Computed values

compound & symmetry & case & observed & method & remark & result \\
\hline
Ag2BiO3 & Pc & - & - & AM05 & doubtful: it includes the strain energy of another functional's geometry & ΔEf -0.51 eV/atom \\
Ga2Se5 & C2/m & - & - & PET-OMAD-S+D3(BJ) (machine-learned potential) & - & ΔEf -0.37 eV/atom \\
NbCoSi & F-43m & - & - & DFT (PBEsol) & - & bulk modulus B 210 GPa \\
FeIrGa & P-62m & (10-10) surface, 10.3 Å film & - & HSE06 hybrid DFT & - & calculated electronic band gap 0.00 eV \\
Nb5V & C2/m & - & - & r2SCAN meta-GGA & - & electronic density of states near the Fermi level (within about 0.2 eV) 1.490 states/eV per atom \\
Fe2Ga3 & P-3m1 & - & - & MACE-MPA-0 (machine-learned potential) & without LO-TO splitting & top zone-centre optical mode 278 cm^-1 \\
Fe3Te4 & R-3 & P incorporated on the Te sublattice (P(Te)) (3-fold site), 1 in 16 & - & r2SCAN meta-GGA & - & ΔE_sub 0.42 eV \\
Sr3Au2SnPb3 & Cm & - & - & DFT (PBEsol) & - & avg. distance from Sn to its 3 NNs 2.939 Å; avg. distance from Pb to its 3 NNs 2.907 Å \\
Mn3FeNi12 & Cmmm & neutral H at an interstitial site (H(i)), 32-atom cell & - & r2SCAN meta-GGA & - & maximum displacement of a host atom from its unrelaxed position 0.081 Å \\
LiCoC4O4 & P-43m & B incorporated on the C sublattice (B(C)), 25% B & - & SCAN & - & net spin magnetic moment per cell 1 μ_B; largest single-site spin moment (m_max) 0.536 μ_B \\
ordered Ni5AlSe0.5S1.5 & Amm2 & - & - & SevenNet-l3i5 (machine-learned potential) & doubtful: it includes the strain energy of another functional's geometry & ΔEf -0.44 eV/atom \\
Sc4SbTe3 & I4/mmm & (100) surface, 8.7 Å film & - & SevenNet-l3i5 (machine-learned potential) & - & surface energy σ 0.34 J/m² \\
Pt2Al3 & P-3m1 & Ga incorporated on the Al sublattice (Ga(Al)) (6-fold site), 1 in 27 & - & PET-MAD-S 1.6 (machine-learned potential) & - & ΔE_sub 0.77 eV \\
ScNbGe & - & (001)-cut slab, about 7 Å thick (on the ordered crystal's own axes) & - & DFT (PBEsol) & - & a 3.875 Å; average nearest-neighbor distance 2.767 Å; thickness excluding van der Waals radii 4.989 Å \\
Sc8As3SeS4 & R-3m & I incorporated on the S sublattice (I(S)) (site 1 of 2), 1 in 8 & - & r2SCAN meta-GGA & - & ΔE_sub 3.55 eV \\
HfAsP & P4/nmm & Sc incorporated on the Hf sublattice (Sc(Hf)), 1 in 8 & - & r2SCAN meta-GGA & doubtful & ΔE_sub -0.10 eV \\
Ag2GeSSe2 & Cmc2_1 & Si incorporated on the Ge sublattice (Si(Ge)), 1 in 6 & - & DFT (PBEsol) & - & electronic density of states near the Fermi level (within about 0.4 eV) 0.098 states/eV per atom \\
MgMoPt6 & P4/mmm & Cd incorporated on the Mg sublattice (Cd(Mg)), 1 in 4 & - & r2SCAN meta-GGA & - & electronic density of states near the Fermi level (within about 0.4 eV) 0.656 states/eV per atom \\
WSe3O12 & R-3 & - & - & r2SCAN meta-GGA & - & density 6.256 g/cm^3; average nearest-neighbor distance 1.804 Å; a 4.753 Å; cell length c 24.94 Å; avg. distance from W to its 6 NNs 1.902 Å; avg. distance from Se to its 6 NNs 1.807 Å \\
C15 NbCr2 & Fd-3m & Sb incorporated on the Cr sublattice (Sb(Cr)), 1 in 16 & - & r2SCAN meta-GGA & - & electronic density of states near the Fermi level (within about 0.4 eV) 0.924 states/eV per atom \\
Ti6C5O(010) & C2/m & 13.6 Å film & - & r2SCAN meta-GGA & - & electronic density of states near the Fermi level (within about 0.2 eV) 0.358 states/eV per atom \\
VO2 & Pbca & - & VO2 (P21/c): volume 9.79 Å³/atom (diffraction) & MACE-MPA-0 (machine-learned potential) & - & cell volume per atom 10.8 Å³/atom \\
RhCoZnAl(110) & F-43m & 6.2 Å film & - & DFT-LDA & doubtful & electronic density of states near the Fermi level (within about 0.2 eV) 1.057 states/eV per atom; electron spin polarization in an energy window around EF -48.50 % \\
LaRuPd2Al4 & R-3m & neutral N at an interstitial site (N(i)), 32-atom cell & - & HSE12s & - & electronic density of states near the Fermi level (within about 0.4 eV) 0.294 states/eV per atom \\